{"formula": "rhombohedral Sc₁₅In₁₆SbO₄₈", "sg": "#146", "case": "spin-unpolarized", "xc": "r2SCANh", "theoretical band gap [eV]": 2.67}
{"formula": "NaGe3P3", "sg": "Pmc21", "observed": "volume = 22.51 Å³/atom (93 K, diffraction)", "xc": "r²SCAN", "volume [Å³/atom]": 22.7}
{"formula": "orthorhombic NaYIrO₄", "sg": "#38", "xc": "r²SCAN", "volume [Å³/atom]": 11.6}
{"formula": "cubic ordered Ga₀.₈₇₅Al₀.₁₂₅P", "sg": "#216", "case": "In_Al defect", "xc": "the study of a defect (r2SCAN, against HSE06's band edges)", "defect's formation energy in mid-gap, under the growth that favours it [eV]": 0.22, "defect's formation energy in mid-gap on its cheapest site, under the growth that favours it [eV]": 0.22}
{"formula": "orthorhombic GaTeCl", "sg": "#58", "xc": "r2SCAN+rVV10", "bulk modulus [GPa]": 22}
{"formula": "rhombohedral Zr₈C₃N₄", "sg": "#166", "xc": "r²SCAN", "density [g/cm³]": 6.81, "energy above competing phases [meV/atom]": 22, "cohesive energy [eV/atom]": 7.32, "states at Fermi level [per eV per atom]": 0.19}
{"formula": "hexagonal PuAg₂", "sg": "#191", "xc": "r²SCAN", "mean energy of a set of vacancies [eV]": 1.28}
{"formula": "Zr2CoSi2", "sg": "C2/m", "xc": "r²SCAN", "density [g/cm³]": 6.18, "energy above competing phases [meV/atom]": -7, "cohesive energy [eV/atom]": 5.98, "states at Fermi level [per eV per atom]": 0.37}
{"formula": "monoclinic LiCaBr₃", "sg": "#11", "xc": "r2SCAN+rVV10", "magnetic moment [μB/atom]": 0.00}
{"formula": "ZnFeCrO4", "sg": "Imma", "xc": "HSE06", "theoretical band gap [eV]": 2.60}
{"formula": "Y3Au4Al7", "sg": "C2/m", "xc": "r²SCAN", "formation energy [eV/atom]": -0.75}
{"formula": "orthorhombic Cs₂AgTaSe₄", "sg": "#70", "xc": "r²SCAN", "static permittivity that screens a point charge": 6.8}